DFT (PBEsol) gives CsRbSnI6 (F-43m) (+0.75% uniaxial strain along [111]) a calculated energy band gap of 0.00 eV.
DFT (PBEsol) predicts that MgSnO3 (R32) (+2.4% uniaxial strain along [11-20], other dimensions held) has a calculated energy band gap of 2.08 eV. Measurements on MgSnO3 (phase not stated) find an optical gap of 3.38 eV (film, direct allowed, spray-deposited from 1:1 Mg:Sn solution, annealed at 500 C, Tauc plot).
DFT (LDA) gives AlB2N3 (R32) a calculated energy band gap of 1.25 eV.
rev-vdW-DF2 gives CdGeS2 (I4/mcm) (+1.2% biaxial strain in the (001) plane) a calculated energy band gap of 0.00 eV.
HSE06@PBE predicts that AlBN2 (P-3m1) has a calculated energy band gap of 3.56 eV.
PBEsol+D3 gives a 2D form of Sb2Br2ClI3 a calculated energy band gap of 2.30 eV.
PBE0 predicts that Cd4S2SeTe (P3m1) has a calculated energy band gap of 1.31 eV.
revPBE predicts that HfSn3S8 (R-3m) has a calculated energy band gap of 0.78 eV.
DFT (PBE) predicts that AlB2Sb3 (P3m1) has a calculated energy band gap of 0.00 eV.
HSE06@PBE predicts that InGaAlSb3 (Cm) (relaxed from Cm polymorph 2) has a calculated energy band gap of 0.94 eV.
hybrid DFT (HSE06) gives a 2D form of HfZrSn2Se8 (uniaxial Δa/a_0 = +2.4% at fixed transverse dimensions, with a the shortest lattice vector) a calculated energy band gap of 0.33 eV.
DFT (PBE) predicts that Cd4Zn4STe7 (Cm) (-1% biaxial strain in the (100) plane) has a calculated energy band gap of 0.46 eV.
hybrid DFT (HSE06) gives Sc2CO (R3m) a calculated energy band gap of 1.87 eV.
DFT (PBE) gives a 2D form of NbSSe (uniaxially strained in-plane by +4.5%, normal to a shortest lattice vector) a calculated energy band gap of 0.00 eV.
DFT (r2SCAN) predicts that a 2D form of HgI2 (mercury(II) iodide) has a calculated energy band gap of 2.21 eV.
PBE+D3(BJ) predicts that FeS (ferrous sulfide) (P4/nmm) (biaxially strained by +1.6% in the (001) plane, cell otherwise fixed) has a calculated energy band gap of 0.00 eV. In the lab, unstrained FeS (phase not stated) shows a band gap of 0.1 eV.
DFT (LDA) gives TiWS2Se2 (P3m1) a calculated energy band gap of 0.00 eV.
HSE06@PBE gives a sheet of Bi2Se2Te (+0.75% biaxial strain in its plane) a calculated energy band gap of 1.54 eV.
WC gives CoFe (Fd-3m) a calculated energy band gap of 0.00 eV. Experimentally, CoFe (phase not stated) has a band gap of 0 eV (metallic, no gap).
HSE06@PBE gives MoSSe (P3m1) (biaxially strained by +1% in the (0001) plane, cell otherwise fixed) a calculated energy band gap of 0.71 eV. In the lab, MoSSe (P3m1) shows an optical gap of 1.78 eV (film, 1 layer, 0 K, photoluminescence of the neutral exciton).
hybrid DFT (HSE06) gives zinc-blende SiGe a calculated energy band gap of 1.13 eV. Experiment gives Si0.5Ge0.5 (alloy, amorphous) an optical gap of 1.43 eV (film, hydrogenated a-Si,Ge:H, about 50 at.% Ge, magnetron sputtered, Tauc plot).
GW (G0W0@PBE) predicts that BaMgF4 (barium magnesium tetrafluoride) (P4/mmm) has a calculated energy band gap of 8.14 eV. Experiment gives BaMgF4 (Cmc21) an optical gap of 9.5 eV (absorption onset from transmission and excitation spectra).
DFT (r2SCAN) gives HfSnS4 (Cmmm) a calculated energy band gap of 0.00 eV.
DFT (LDA) predicts that WMoN2 (P3m1) (biaxial ε_∥ = -0.8%, (0001) plane) has a calculated energy band gap of 0.00 eV.